At the DFT (r2SCAN) level, the La₃GeSe₂ (001) surface (Immm) shows an electron work function of 2.42 eV.
At the r2SCAN+rVV10 level, LiAgCdSiO₄ (I-4) shows a volume of 12.2 Å^3/atom.
At the DFT (r2SCAN) level, the Mg₂Ta₂Mo₃N₈ (011) surface (Cmcm) shows an electron work function of 3.92 eV.
At the r2SCAN+rVV10 level, NaAl₂TaN₄ (R-3m) shows a calculated density of 5.74 g cm⁻³ and an atomization energy per atom of 5.81 eV/atom.
At the DFT (r2SCAN) level, Li₂PtAl₂ (P-3m1) shows a ΔEf of -0.50 eV/atom.
According to DFT (r2SCAN), the MgHfPt₅ (001) surface (P4/mmm) has an E_surf of 1.24 J m-2.
At the hybrid DFT (HSE06) level, LaBiIn₂S₆ (Pmn2₁) shows a computed smallest direct gap of 2.36 eV and a computed SOC-corrected band gap of 2.04 eV.
At the PBEsol, at the ground state's structure level, Li₂LaAlO₄ (I-42m) shows a predicted Ce³⁺ 5d level position below the host CBM of 0.69 eV.
According to r2SCAN+U, Cu₂As₂O₇ (C2/c) has a calculated density of 4.69 g cm⁻³ and a formation energy with respect to competing phases of 3 meV per atom. When Cu2As2O7 (monoclinic) is measured, the density is 4.67 g/cm³.
At the DFT (r2SCAN) level, the CoInTe₂ (201) surface (C2) shows a ΔE_ads of undissociated CH₄ at the r²SCAN level of -0.12 eV.
At the r2SCAN+rVV10 level, V₂S₃ (P2₁/m) shows a highest magnetic moment on any atom of 1.61 μB, a magnetization of 0.00 T and an energy by which FM order is favored over the best competing order of -31 meV per magnetic atom.
At the DFT (r2SCAN) level, Sc₃MgAs₄ (Pm-3m) shows a ΔEf of -1.26 eV/atom.
According to hybrid DFT (HSE06), Rb₃Li₂CuSb₂ (R-3m) has a computed smallest direct gap of 2.09 eV and a computed SOC-corrected band gap of 1.49 eV.
According to DFT (r2SCAN), CaAu₂HfO₄ (C2/c) has a ΔEf of -2.26 eV/atom.
According to DFT (r2SCAN), LiAlTa2WO10 (P-421m) has a shear modulus of 84 GPa and a Young's modulus E of 212 GPa.
At the DFT (r2SCAN) level, the Li₃Mg₂Ni₂ (10-14) surface (R-3m) (no spin) (remark: perhaps lowered by a distortion) shows an E_surf of 0.79 J m-2.
According to DFT (r2SCAN), Ti2WB5 (Cmcm) has a volume of 9.0 Å^3/atom.
At the DFT (r2SCAN) level, Ti₂Cu₂GeSi (P4/nmm) shows a bulk modulus of 152 GPa.
At the r2SCAN+rVV10 level, BeSiP₂ (Pna2₁) shows a calculated density of 2.48 g cm⁻³, a formation energy with respect to competing phases of 13 meV per atom and an atomization energy per atom of 4.39 eV/atom.
According to r2SCAN+rVV10, BeCl₂ (R3m) has a volume of 19.3 Å^3/atom. In experiments on BeCl2 (Ibam), the volume is 22.58 Å³/atom (diffraction).
At the DFT (r2SCAN) level, Hf11ZrNi12 (Imm2) shows a calculated density of 11.91 g cm⁻³, a formation energy with respect to competing phases of 0 meV per atom, an atomization energy per atom of 5.98 eV/atom and a Fermi-level density of states of 0.56 per eV per atom.
According to hybrid DFT (HSE06), Ga₃Te₂S (C2/m) has a computed smallest direct gap of 1.66 eV and a computed SOC-corrected band gap of 1.55 eV.
At the r2SCAN+rVV10 level, Mg₅Sn₂Se₃I₈ (P-3m1) shows a bulk modulus of 23 GPa.
According to DFT (r2SCAN), Zn4Sb2O9 (P-3c1) has a net magnetization of 0.00 μB per atom.
At the r2SCAN+rVV10 level, spinel Cd₂SiO₄ shows a calculated density of 6.46 g cm⁻³, a formation energy with respect to competing phases of 109 meV per atom and an atomization energy per atom of 4.71 eV/atom.
At the DFT (r2SCAN) level, Zr₄MnBi₂ (I4/mcm) shows a net magnetization of 0.00 μB per atom.
At the hybrid DFT (HSE06) level, MgNiO3 (R-3) shows a computed bandgap energy of 3.11 eV.
According to DFT (r2SCAN), the TiSi (001) surface (I4₁/amd) has an E_surf of 1.97 J m-2.
According to DFT (r2SCAN), CaPtSi (P213) has a calculated density of 6.86 g cm⁻³, a formation energy with respect to competing phases of -33 meV per atom, an atomization energy per atom of 5.21 eV/atom and a Fermi-level density of states of 0.18 per eV per atom.
At the HSE06, as a correction to r2SCAN+rVV10 level, the (01-12) surface of Rb2PrTe2Br (P-3m1) (against: GaAs) (remark: 4f levels left out) shows a HSE06 ionization potential of 4.76 eV and an electron affinity (EA) from the HSE06 hybrid functional of 2.58 eV.
According to DFT (r2SCAN), Si3N4 (P2/m) has a calculated density of 2.91 g cm⁻³ and an atomization energy per atom of 5.91 eV/atom. Experiment gives Si3N4 (hexagonal) a density of 3180 kg/m³, or 3.18 g/cm³ and a cohesive energy of 5.93 eV per atom (atomization energy from thermochemical data at 298 K).
According to r2SCAN+D4, GaSCl (P3m1) has a calculated density of 3.23 g cm⁻³.